Simulation summary

Q: What does r²SCAN give for BaLaZn2Sn2 (P-3m1)?
A: The electron-phonon resistivity at 300 K is 111 μΩ·cm.

Task: estimate the SCAN result for Cu2HfBr6 (R-3) (remark: doubtful: it includes the strain energy of another functional's geometry).
Answer: formation energy -1.1 eV/atom

Task: estimate the HSE12 result for CdHgS2 (P3m1).
Answer: V/N 26 Å3/atom

Task: estimate the r²SCAN result for LaAlGe (P6/mmm) (constrained to the LaGaGe lattice).
Answer: electron-phonon resistivity at 300 K 47 μΩ·cm
When unstrained LaAlGe (body-centred tetragonal, LaPtSi type, I41md) is measured, the resistivity is 68 μΩ cm (single crystal, 300 K).

Q: What does TPSS give for TiW2 (Fd-3m)?
A: The formation energy is 0.1 eV/atom.

Q: What does LAK give for Ag2In2Se3S (Pm) (-1% uniaxial strain along [010])?
A: The average DOS within approximately ±0.2 eV of the Fermi level is 0.033 states/eV per atom.

Q: What does GGA-PBEsol give for Cu5Sn (C2/m) (on the lattice of Pt5Sn) (remark: without LO-TO splitting)?
A: The highest phonon wavenumber at q = 0 (without LO–TO splitting) is 142 1/cm.

Q: What does SCAN+rVV10 give for MoVSe2Te2 (P3m1)?
A: The theoretical energy gap is 0.0 eV.

Q: What does GGA-PBEsol give for Cd8S3SeTe4 (P3m1) (remark: without LO-TO splitting)?
A: The highest phonon wavenumber at q = 0 (without LO–TO splitting) is 275 1/cm.

Task: estimate the r2SCAN+D3(BJ) result for BiSbOS2 (P4/nmm).
Answer: theoretical energy gap 0.3 eV

Q: What does GGA-PBEsol give for TaTiSi (I4/mmm)?
A: The V/N is 15 Å3/atom.

Task: estimate the r2SCAN+D3(BJ) result for Ga3Al3Te2SeS3 (P31m).
Answer: average electron effective mass 0.52 m_e